Simulation summary

Q: What does rev-vdW-DF2 give for InTeBr (C2/m) (on the lattice of RhTeBr)?
A: The computed band gap is 0.00 eV.

Task: estimate the r2SCAN+rVV10 result for Nb<sub>2</sub>Sn<sub>3</sub>Te<sub>10</sub> (P-3m1).
Answer: volume 30.5 A^3/atom

Q: What does revTPSS give for IrRhCoCu (P3m1)?
A: The net magnetization is 0.76 Bohr magnetons per atom.

Task: estimate the MVS result for Sr<sub>2</sub>UCu<sub>2</sub>S<sub>5</sub> (C2/m) (+3% uniaxial strain along [001]).
Answer: net magnetization 0.20 Bohr magnetons per atom

Task: estimate the r2SCAN result for LuCu<sub>2</sub>O<sub>4</sub> (I4<sub>1</sub>/a) (+1% uniaxial strain along [001]).
Answer: net magnetization 0.14 Bohr magnetons per atom

Task: estimate the mBEEF result for Ta<sub>2</sub>MoGe<sub>2</sub>Si<sub>4</sub> (C2) (at 12 GPa).
Answer: mean density of states in a window of roughly ±0.2 eV centred on E<sub>F</sub> 0.307 states/eV per atom

Q: What does SCAN+rVV10 give for C18H10I2N2O4 (P21/c) (remark: doubtful: it relaxed to a cell whose proportions differ from the given one's by over 8%)?
A: The volume is 10.9 A^3/atom.
Experiment gives it a volume of 12.44 Å³/atom (293 K, diffraction).

Task: estimate the PBEsol result for Y3AgPd2Si2Ge (Amm2) (+3% uniaxial strain along [100]).
Answer: volume 18.9 A^3/atom

Q: What does MACE-MPA-0+D3(BJ) (machine-learned potential) give for Ruddlesden–Popper Sr<sub>3</sub>Ti<sub>2</sub>O<sub>7</sub> (I4/mmm) (+1.5% biaxial strain in the (100) plane)?
A: The E<sub>strained</sub> − E<sub>unstrained</sub> is 5.207 meV/atom and the half-trace of the in-plane stress tensor (compression negative) is 4.146 GPa.

Task: estimate the PBEsol result for Ga<sub>3</sub>Al<sub>4</sub>N<sub>3</sub>As<sub>4</sub> (Imm2).
Answer: ΔE<sub>f</sub> -0.35 eV per atom

Q: What does BLYP give for PbSb<sub>2</sub>O<sub>6</sub> (P-31m) (at 2.5 GPa)?
A: The computed band gap is 2.11 eV.
Experimentally, PbSb2O6 (P-31m) at ambient pressure has a band gap of 3.54 eV (powder, UV-vis diffuse reflectance).

Task: estimate the PBEsol result for Hf4Fe3Zn (P4/mmm).
Answer: bulk modulus K 166 GPa

Q: What does r2SCAN+D3(BJ) give for C<sub>2</sub>Cl<sub>4</sub>N<sub>3</sub>P (Cmcm) (+1% biaxial strain in the (001) plane) (remark: doubtful)?
A: The average electron effective mass is 4.63 m_e.

Q: What does PBEsol give for wolframite-type NiMoO<sub>4</sub> (P2/c) (at 20 GPa)?
A: The largest atomic spin magnetic moment is 1.333 Bohr magnetons.
As measured, NiMoO4 (C2/m) at ambient pressure has an ordered moment of 1.45 μB (for Ni, 1.5 K, neutron powder diffraction).

Task: estimate the HSE06 result for Au<sub>2</sub>PbGa<sub>2</sub> (P6<sub>3</sub>/mmc).
Answer: elastic stiffness coefficient c<sub>11</sub> 90.61 GPa, elastic stiffness coefficient c<sub>12</sub> 62.79 GPa, elastic stiffness coefficient c<sub>13</sub> 53.35 GPa, elastic stiffness coefficient c<sub>33</sub> 125.8 GPa and elastic stiffness coefficient c<sub>44</sub> 20.34 GPa

Task: estimate the PBE0-1/3 result for Pb<sub>2</sub>LiCuS<sub>2</sub>F<sub>2</sub> (P-4m2) (-3.6% biaxial strain in the (001) plane, other dimensions held).
Answer: computed band gap 3.36 eV